Simulation summary

compound & space group & case & experimental value & functional & remark & result \\
\hline
shandite-type Co₃Sn₂S₂ & - & +1% biaxial strain in the (0001) plane, other dimensions held & - & DFT-PBE & - & avg. NN distance rNN 2.323 Å; minimum first-shell coordination distance d_min of Sn 2.699 Å; distance from tin to the furthest atom in its first coordination sphere 2.894 Å \\
GeBiSbTe4 & I-4m2 & - & - & DFT-PBE & - & volume per atom 33.1 Å3/atom \\
rhombohedral GeHfCSn & R3m & at 2 GPa & - & DFT-PBE & - & electronic density of states near the Fermi level (within about 0.2 eV) 0.391 states/eV per atom; mean Fermi speed 7.253 10⁵ m/s \\
tetragonal zirconium dioxide (ZrO₂) & P4₂/nmc & +1.6% uniaxial strain along [100] & ZrO2 (tetragonal, P42/nmc): smallest direct gap = 5.87 eV (film, nanostructure, 5 nm layers in Al2O3 nanolaminate, Al2O3 absorption subtracted, optical transmission and reflection) & GW (G0W0 from LDA) & - & calculated lowest direct band-gap energy E_dir 5.787 eV \\
rhombohedral CsGeBr3 & R3m & - & - & GW (G0W0 from PBE) & - & calculated band gap 2.44 eV \\
orthorhombic Co₂CTe & Pmn2₁ & - & - & PET-OMat-S (machine-learned potential) & - & formation energy 0.25 eV atom⁻¹ \\
HfPtS4 & P2/m & +0.75% biaxial strain in the (100) plane & - & PBE+D3(BJ) & - & calculated lowest direct band-gap energy E_dir 0.912 eV \\
orthorhombic indium(I) bromide (InBr) & Cmcm & +2% uniaxial strain along [100] & - & rev-vdW-DF2 & without LO-TO splitting & maximum zone-center phonon frequency (no LO-TO splitting) 97 1/cm \\
cubic mercury(I) oxide (Hg₂O) & Pn3̄m & - & - & DFT-PBE & - & volume per atom 24.9 Å3/atom \\
tetragonal HfSnO₄ & I4₁/a & at 12 GPa & - & optB86b-vdW & - & average electron effective mass 0.41 m_e \\
Sr2Hg4CdSn & R-3m & - & - & PET-OMAD-S (machine-learned potential) & - & formation energy -0.46 eV atom⁻¹ \\
orthorhombic palladium diselenide (PdSe₂) & Pbca & - & density = 6.77 g/cm³ (distorted pyrite-type orthorhombic), a = 5.741, b = 5.866, c = 7.691 Å (powder, on the paper's own axes) & rev-vdW-DF2 & doubtful: the cell's symmetry or starting geometry may have kept it from a lower structure & ρ 7.274 g/cm^3; avg. NN distance rNN 2.509 Å; lattice parameter a 6.201 Å; b 6.222 Å; c-axis lattice parameter 6.258 Å; mean bond length between the Se site and its 3 nearest neighbours 2.554 Å \\
Pb2NbRuO6 & P4/mmm & - & - & SevenNet-l3i5 (machine-learned potential) & - & isotropic shear modulus μ (Hill approximation) 62.88 GPa; Hill-averaged Young's modulus 167.1 GPa; elastic modulus C11 281.0 GPa; elastic modulus C12 96.82 GPa; elastic modulus C13 103.6 GPa; elastic modulus C33 292.2 GPa \\
orthorhombic Na₁₂Hg₂CuAgO₈ & Amm2 & - & - & DFT (r2SCAN) & - & formation energy -1.10 eV atom⁻¹ \\
trigonal tellurium & P3₂21 & +2.4% uniaxial strain along [0001] & unstrained Te (P3221): highest zone-centre phonon = 141 cm⁻¹ (Raman at room temperature) & PBE+D3(BJ) & without LO-TO splitting & maximum zone-center phonon frequency (no LO-TO splitting) 124 1/cm \\
monoclinic bismuth antimonide (BiSb) & P2/c & +1% biaxial strain in the (001) plane & - & DFT-PBEsol & - & calculated band gap 0.00 eV \\
cubic ErAgSn & F4̄3m & - & - & WC & - & calculated band gap 0.00 eV \\
monoclinic SrHf₅ & P2/m & +2.25% uniaxial strain along [010] & - & DFT (LDA) & - & electronic density of states near the Fermi level (within about 0.2 eV) 1.273 states/eV per atom \\
rhombohedral Pb₂HfSnO₆ & R3m & - & - & DFT-PBEsol & - & formation energy -2.13 eV atom⁻¹ \\
LuNbSe6 & Pm & - & - & PBE+D3(BJ) & - & minimum first-shell coordination distance d_min of Se 2.406 Å; distance from selenium to the furthest atom in its first coordination sphere 2.874 Å \\
hexagonal AuAg₃In₂ & P6̄m2 & +1.2% biaxial strain in the (0001) plane & - & MACE-MPA-0 (machine-learned potential) & - & energy relative to the unstrained structure 2.303 meV per atom; mean biaxial stress (tension positive) 1.510 GPa \\
tetragonal SnCO₄ & I4̄ & - & - & revPBE & - & formation energy -1.01 eV atom⁻¹ \\
trigonal In₄GaAlAs₆ & P3m1 & +1.6% biaxial strain in the (0001) plane & - & DFT (LDA) & - & energy relative to the unstrained structure 5.143 meV per atom; mean biaxial stress (tension positive) 1.963 GPa \\
tetragonal HfTa & P4/mmm & on the lattice of NbTa & - & DFT-PBE & - & electronic density of states near the Fermi level (within about 0.2 eV) 1.351 states/eV per atom \\
rhombohedral CoCu & R3̄m & - & - & DFT-PBE & - & electronic density of states near the Fermi level (within about 0.2 eV) 0.932 states/eV per atom; mean Fermi speed 3.568 10⁵ m/s; spin polarization around the Fermi energy -63.81 %; largest on-site spin moment 1.626 μ_B \\
monoclinic B₅NP₄ & Cm & -1% uniaxial strain along [010] & - & DFT-PBEsol & - & distance from phosphorus to the furthest atom in its first coordination sphere 2.000 Å; strain averaged over the two transverse directions 0.122 % \\
tetragonal CsLiZnF₄ & P4/mmm & - & - & PBE+D3 & - & average electron effective mass 0.53 m_e \\
hexagonal barium iodide & - & - & - & DFT (r2SCAN) & - & calculated lowest direct band-gap energy E_dir 3.371 eV \\
CaSrRu2O6 & Fm-3m & - & - & MACE-MPA-0 (machine-learned potential) & - & formation energy -1.84 eV atom⁻¹ \\
rhombohedral CuTaO₃ & R3̄c & - & - & DFT-PBEsol & - & ρ 8.868 g/cm^3; avg. NN distance rNN 1.978 Å; lattice parameter a 5.168 Å; c-axis lattice parameter 14.21 Å; mean bond length between the Cu site and its 6 nearest neighbours 2.419 Å \\
rhombohedral PbSnI₄ & R3̄m & - & - & DFT (LDA) & - & elastic modulus C13 14.95 GPa; elastic modulus C33 29.44 GPa; elastic modulus C44 10.49 GPa; isotropic Poisson ratio (VRH) 0.309 \\
cubic Eu₃Ni₆Au₂ & Im3̄m & - & - & PBE+U & - & lattice parameter a 9.210 Å \\